Simulation summary

crystal  symmetry  system  method  remark  result  experimental value
KBiSTe  R3m  -  HSE06  -  calculated band gap 2.0 eV  -
trigonal Mo3Ta4Nb2  P-3m1, no. 164  -  r2SCAN  -  density of states N(E) averaged over approximately EF ± 0.2 eV 0.878 states/eV per atom  -
hexagonal W2N  P63/mmc, no. 194  -0.8% (0001) biaxial strain  PBEsol  -  density of states N(E) averaged over approximately EF ± 0.2 eV 0.589 states/eV per atom; E(ε) − E(0) 3.596 meV per atom; direction-averaged in-plane stress σip (positive for tension) -6.234 GPa  -
rhombohedral Al4CdP4S  R3m, no. 160  -  PBEsol  -  ε(0) 10  -
monoclinic AuK5I3Br  Cm, no. 8  -  PBEsol  -  alloy formation enthalpy from the C2/m parent compounds K5AuI4 and K5AuBr4 3.264 meV per atom; hole conductivity effective mass (directional harmonic mean) 5.313 m0  -
SrCaN4  C2  -  WC  -  density of states N(E) averaged over approximately EF ± 0.2 eV 0.438 states/eV per atom  -
hexagonal Cd3S2Se  P63mc, no. 186  -  HISS  -  calculated Eg^dir 2.172 eV  -
trigonal Ge5C  P3m1, no. 156  -  rMGGAC  -  density of states N(E) averaged over approximately EF ± 0.2 eV 0.067 states/eV per atom  -
cubic AlRhZrCa  F-43m, no. 216  -  PET-OMat-S (machine-learned potential)  -  isotropic shear modulus μ (Hill approximation) 36.67 GPa; VRH Young's modulus 97.77 GPa; C11 141.0 GPa; C12 76.05 GPa; C44 39.75 GPa; Poisson's ratio from the Hill-averaged bulk and shear moduli 0.333  -
GaN  P42/mnm  -  MACE-MPA-0 (machine-learned potential)  -  energy relative to wurtzite 50.98 meV per atom  -
tetragonal ordered Sn0.125Si0.875  P-4m2, no. 115  -1.2% (001) biaxial strain  PBE0  -  calculated Eg^dir 1.690 eV  -
cubic Li2CsSb  Fm-3m, no. 225  -  AK13  -  mean electronic dielectric constant ε∞ 7.168; isotropically averaged refractive index n(λ → ∞) 2.677; birefringence n∥ − n⊥ relative to the optic axis 0.000  -
tetragonal Pb3W4La2SiC2  I4mm, no. 107  -  r2SCAN  -  mean atomic volume 20 A^3/atom  -
orthorhombic ordered Ba0.5Sr0.5Mg2AuAg  Amm2, no. 38  -  rVV10  -  mean atomic volume 26 A^3/atom  -
WAs2  C2/m  -0.5% biaxial strain in the (001) plane  r2SCAN  -  density of states N(E) averaged over approximately EF ± 0.2 eV 0.341 states/eV per atom; E(ε) − E(0) 0.740 meV per atom; direction-averaged in-plane stress σip (positive for tension) -1.536 GPa  -
tetragonal Zn2BeMnO4  I-42m, no. 121  keeping the MgBeZn2O4 lattice  WC  -  largest on-site spin moment 3.829 μB  -
Li2AlBSe4  I-4  -  AM05  -  hole conductivity effective mass (directional harmonic mean) 0.466 m0  -
orthorhombic NbTa2AsP2  Amm2, no. 38  under uniaxial strain of -3% in the [001] direction  r2SCAN  -  density of states N(E) averaged over approximately EF ± 0.2 eV 0.142 states/eV per atom; E(ε) − E(0) 10.54 meV per atom; uniaxial stress σ (positive in tension) -6.736 GPa  -
monoclinic Mn6SSe2Te3  Pm, no. 6  keeping the Mg6SSe2Te3 lattice  HSE06  -  magnetization M 2.5 μ_B/atom  -
monoclinic MoNbSi4  C2/m, no. 12  -  PBEsol  -  lowest zone-center optical phonon frequency (negative if imaginary) 196.1 cm⁻¹  -
HfSnTe4  P3m1  -  vdW-DF3-opt1  -  mean atomic volume 31 A^3/atom  -
triclinic Zr4YO9  P1, no. 1  at 2.5 gigapascals  vdW-DF-C09  -  density of states N(E) averaged over approximately EF ± 0.4 eV 0.300 states/eV per atom  -
delafossite CoPdO2  -  at 5 gigapascals  HISS  -  calculated band gap 0.0 eV  CoPdO2 (R-3m) at ambient pressure: band gap 0 eV (a metal, no gap)
monoclinic Al2YCu3O6  C2/m, no. 12  -  HSE06  doubtful: the cell and its end members may not have kept one structure  alloy formation enthalpy from the R-3m parent compounds CuAlO2 and CuYO2 84.92 meV per atom  -
VPd2Pt  P4/mmm  -1.6% biaxial strain in the (100) plane  rSCAN  -  magnetization M 0.3 μ_B/atom  -
hexagonal PCl3  P63, no. 173  -  rVV10  -  isotropic shear modulus μ (Hill approximation) 4.18 GPa; VRH Young's modulus 10.93 GPa; C11 15.10 GPa; C12 5.50 GPa; C13 8.29 GPa  -
monoclinic ordered MgGeP1.5As0.5  C2, no. 5  -  HSE06  -  calculated band gap 2.0 eV  -
monoclinic Ca4Sr2TeSe4S  C2, no. 5  -  HSE06  -  calculated band gap 2.8 eV  -
tetragonal Au3Co  P4/mmm, no. 123  -  HSE12s  not the ground state; without LO-TO splitting  highest Γ-point phonon frequency 193 cm⁻¹  -
tetragonal PdLaGeO  P4/nmm, no. 129  -  r2SCAN+D3(BJ)-ATM  -  heat of formation -1.6 eV per atom  -
cubic Au4CdSc  F-43m, no. 216  -  r2SCAN  -  density of states N(E) averaged over approximately EF ± 0.2 eV 0.602 states/eV per atom  -
tetragonal NiPdGe  P4/nmm, no. 129  -1.5% (110) biaxial strain  PET-OMAD-S (machine-learned potential)  -  mean atomic volume 13 A^3/atom  -